First-principles data

LiPdGaCl$_{6}$ in P-31c was studied in WC, where its N(E) within ~0.4 eV of E$_{F}$ equals 0.507 states/eV per atom. wurtzite SiGe in P63mc was studied in SevenNet-l3i5 (machine-learned potential), where its bulk modulus B$_{0}$ equals 72 GPa. Within SevenNet-0 (machine-learned potential), NaMo$_{3}$Se$_{3}$ in P6$_{3}$/m ((11-20) biaxial strain, ε$_{∥}$ = -1.5%, ε$_{⊥}$ = 0) is found to have a strain energy of 3.646 meV/atom and a direction-averaged in-plane stress σ$_{ip}$ (positive for tension) of -1.837 GPa. Within r2SCAN, Zr$_{5}$C$_{2}$N$_{3}$ in C2/m (-0.75% [100] uniaxial strain) is found to have a N(E) within ~0.2 eV of E$_{F}$ of 0.264 states/eV per atom, a strain energy of 1.003 meV/atom and a uniaxial normal stress (compression negative) of -3.331 GPa. Within SCAN, ordered Sn$_{0.125}$Ge$_{0.125}$Si$_{0.75}$ in R3m (remark: doubtful: it includes the strain energy of another functional's geometry) is found to have an E$_{form}$ of 0.09 eV atom⁻¹. Within WC, KYF4 in R-3m is found to have a calculated smallest direct gap of 7.199 eV. Within rVV10, GaB$_{5}$N$_{5}$P in P3m1 is found to have a calculated band gap E$_{g}$ of 0.00 eV. Within MACE-MPA-0 (machine-learned potential), HfMo$_{2}$N$_{3}$ in P-6m2 is found to have a shear modulus (VRH average) of 152.1 GPa, a polycrystalline Young's modulus (Hill) of 394.9 GPa, a C11 of 494.2 GPa, a C12 of 209.3 GPa, a C13 of 225.4 GPa and a C33 of 648.6 GPa. ScPb$_{2}$TaO$_{6}$ in Amm2 was studied in SevenNet-0+D3(BJ) (machine-learned potential), where its softest optical mode frequency at q = 0 (negative if unstable) equals 43.31 1/cm. Within SevenNet-l3i5 (machine-learned potential), Na2Hf2O5 in P4/mmm is found to have an average volume per atom of 14.3 Å³/atom. calcite-type zinc(II) carbonate (biaxial ε$_{∥}$ = +0.8%, (0001) plane) was studied in r2SCAN (remark: without LO-TO splitting), where its highest Γ-point phonon frequency equals 1409 1/cm. In experiments on unstrained ZnCO3 (R-3c), the highest zone-centre phonon is 1408 cm⁻¹ (powder, Raman). Within PET-OMat-S (machine-learned potential), Ni2GeSi in Pmn21 (-2.4% uniaxial strain along [001]) is found to have an average volume per atom of 12.8 Å³/atom. GaB$_{2}$N$_{3}$ in C2/m was studied in rev-vdW-DF2, where its E$_{form}$ equals -0.75 eV atom⁻¹. anatase-type tin(IV) oxide was studied in LDA, where its calculated smallest direct gap equals 1.827 eV. As measured, SnO2 (tetragonal, P42/mnm) has a band gap of 3.6 eV. ordered ZnS$_{0.6}$Te$_{0.4}$ in R3m (-3% [11-20] uniaxial strain) was studied in LDA, where its average volume per atom equals 21.7 Å³/atom. ZrTaSi$_{2}$ in Pmc2$_{1}$ was studied in PBE, where its E$_{form}$ equals -0.65 eV atom⁻¹.